Simulation summary

optB88-vdW gives CsKHCl (P4mm) (+2.4% uniaxial strain along [001]) a calculated bandgap energy of 2.89 eV.
HSE06 gives Ge2BiGaTe5 (P3m1) a calculated bandgap energy of 0.00 eV.
LDA gives TiV3O8 (Cm) (-1.2% biaxial strain in the (001) plane) a calculated bandgap energy of 0.00 eV.
PBE+D3(BJ) predicts that SbSI (antimony sulphoiodide) (Pnma) (-1% biaxial strain in the (001) plane) has a calculated bandgap energy of 1.54 eV. Experiment gives unstrained SbSI (paraelectric, Pnma) an optical gap of 1.95 eV (300 K, optical absorption edge).
TPSS gives WTi3O8 (P2/m) a calculated bandgap energy of 0.00 eV.
r2SCAN predicts that Sr2FeO3F (P4/nmm) (no spin) has a calculated bandgap energy of 0.00 eV.
revPBE gives zinc-blende ZnS (F-43m) a calculated bandgap energy of 2.14 eV. In the lab, it shows a band gap of 3.8 eV (sphalerite, p-type).
PBE gives TaNbC2 (P-6m2) (on the lattice of TaNbN2) a calculated bandgap energy of 0.00 eV.
PBE0@PBE gives SnSSe (R3m) (+0.8% uniaxial strain along [1-100]) a calculated bandgap energy of 1.83 eV. In the lab, SnSSe (alloy, P-3m1) shows a band gap of 1.59 eV (nanostructure, diffuse reflectance).
MS2 gives cubic CsCdCl3 (Pm-3m) a calculated bandgap energy of 2.24 eV. As measured, CsCdCl3 (P63/mmc) has an optical gap of 4.75 eV (optical absorption).
HSE06@PBE gives cubic perovskite yttrium monoaluminate (Pm-3m) (at 10 GPa) a calculated bandgap energy of 4.73 eV.
SCAN gives HfZr2NbO8 (Pmm2) (-1.5% uniaxial strain along [100]) a calculated bandgap energy of 0.00 eV.
rVV10 predicts that Ga2AlB3N6 (Amm2) has a calculated bandgap energy of 2.37 eV.
PBE+D3(BJ) predicts that ZrSnSSe3 (P3m1) (-1% biaxial strain in the (0001) plane) has a calculated bandgap energy of 0.31 eV.
r2SCAN0 predicts that CdHg4Se5 (R3m) has a calculated bandgap energy of 0.93 eV.
revTPSS predicts that Co2PtNi (Pmmm) has a calculated bandgap energy of 0.00 eV.
HSE06@PBE predicts that MgZn3O4 (I-42m) (-1.5% biaxial strain in the (001) plane) has a calculated bandgap energy of 2.98 eV. In experiments on MgZn3O4 (alloy, P63mc), the band gap is 3.83 eV (film, optical absorption).
r2SCAN predicts that W3Ta3PtAg (Pmmm) (-1.5% biaxial strain in the (001) plane) has a calculated bandgap energy of 0.00 eV.
r2SCAN predicts that HfZrTaN3 (P3m1) has a calculated bandgap energy of 0.00 eV.
LDA gives ZrTiNbN3 (I4mm) a calculated bandgap energy of 0.00 eV.
rev-vdW-DF2 gives NbVN2 (Pmma) (+1% biaxial strain in the (010) plane) a calculated bandgap energy of 0.00 eV.
PBEsol gives Sr2ZrTiO6 (P4/mmm) a calculated bandgap energy of 2.39 eV.
GFN1-xTB (tight binding) predicts that B4N3P (Cm) (-0.75% biaxial strain in the (001) plane) has a calculated bandgap energy of 3.30 eV.
AM05+SOC gives rock salt indium mononitride (Fm-3m) a calculated bandgap energy of 0.00 eV. When InN (P63mc) is measured, the band gap is 0.7 eV (photoluminescence).